Calculated properties

L12 PdCu3 (space group Pm-3m)
functional: r2SCANh
volume: 12.4 Å³ per atom
experimental value: volume 12.56 Å³/atom (diffraction)

orthorhombic Ruddlesden–Popper La4Ni3O10 (space group Cmce, orthorhombic)
functional: LDA
spin moment of Ni: 0.00 μB

kyawthuite (BiSbO4) (space group C2/c)
functional: AM05
lattice constant a: 12.033 Å
lattice constant b: 4.931 Å
lattice constant c: 5.554 Å
cell angle β: 104.47 degrees
experimental value: b = 4.889 Å (powder XRD, on the paper's own axes)

Bi7O5F11 (space group C2, monoclinic)
functional: RPBE
lattice constant a: 13.901 Å
lattice constant b: 5.889 Å
lattice constant c: 9.489 Å
cell angle β: 96.33 degrees
experimental value: a = 13.524, b = 5.529, c = 9.189 Å (293 K, powder X-ray diffraction, on the paper's own axes)

ZrS3 (space group P21/m, monoclinic)
functional: PBE0
lattice constant a: 5.172 Å
lattice constant b: 3.633 Å
lattice constant c: 9.701 Å
cell angle β: 96.67 degrees
experimental value: a = 5.134, b = 3.636, c = 9.003 Å (powder XRD, on the paper's own axes)

Tl3TaS4 (space group I-43m, cubic)
functional: r2SCAN0
volume: 29.1 Å³ per atom
experimental value: volume 28.20 Å³/atom (diffraction)

EuIr2Si2 (space group I4/mmm, tetragonal)
functional: B3LYP
spin moment of Eu: 6.86 μB

alpha-CdSO4
functional: HSEsol
computed least direct gap: 5.63 eV

NaCl-type RbBr
functional: AM05
volume: 42.4 Å³ per atom
experimental value: volume 40.65 Å³/atom (diffraction)

Ti2InC (space group P63/mmc, hexagonal)
functional: r2SCAN
cohesive energy: 5.64 eV per atom

Ba2GdInSe5 (space group Cmc21, orthorhombic)
functional: optB88-vdW
lattice constant a: 4.313 Å
lattice constant b: 18.947 Å
lattice constant c: 13.355 Å
experimental value: a = 4.269, b = 18.79, c = 13.269 Å (153 K, diffraction, on the paper's own axes)

rock-salt CsH (space group Fm-3m)
functional: vdW-DF3-opt2
energy of formation: -0.26 eV per atom
experimental value: formation enthalpy -13.5 kcal/mol, or -0.293 eV/atom (rock-salt)

β-LiAl
functional: BEEF-vdW
lattice constant a: 6.330 Å
experimental value: a = 6.37 Å (δ, cubic)

Mn3O4 (space group I41/amd, tetragonal), geometry: r2SCAN+U
functional: r2SCAN0
computed band gap: 3.82 eV

YLF (LiYF4)
functional: r2SCANh
computed band gap: 10.02 eV
experimental value: band gap 10.3 eV (scheelite, single crystal)

rocksalt MgS (space group Fm-3m, cubic)
functional: revTPSS
elastic constant C33: 150 GPa
elastic constant C44: 55.2 GPa
elastic constant C66: 55.2 GPa

Mn3Ta2O8 (space group I41/a)
functional: r2SCAN+U
remark: in its own antiferromagnetic order
net moment: 0.00 μB per atom

BaFeSi4O10 (space group P4/ncc)
functional: LAK
spin moment of Fe: 3.50 μB

KYbW2O8 (space group C2/c, monoclinic)
functional: r2SCAN+D4
computed least direct gap: 1.02 eV

BaLa2ZnO5 (space group I4/mcm, tetragonal)
functional: r2SCAN+rVV10
static permittivity: 28.1
experimental value: static permittivity 20.3 (polycrystal, microwave dielectric measurement)

cubic perovskite RbCaF3
functional: PBE
energy of formation: -3.45 eV per atom

CdI2-type MnI2
functional: MS2
energy of formation: -0.59 eV per atom
experimental value: formation enthalpy -59.3 kcal/mol (298 K)

η-AuSn4 (space group Ccce, orthorhombic)
functional: HSE06
energy of formation: -0.01 eV per atom
experimental value: AuSn4 (phase not stated): formation enthalpy -9.25 kcal/mol (298.15 K)

Tl2Te3 (space group Cc, monoclinic), at the r2SCAN+rVV10 geometry
functional: G₀W₀@r2SCAN
computed band gap: 0.79 eV
experimental value: Tl2Te3 (C2/c): band gap 0.68 eV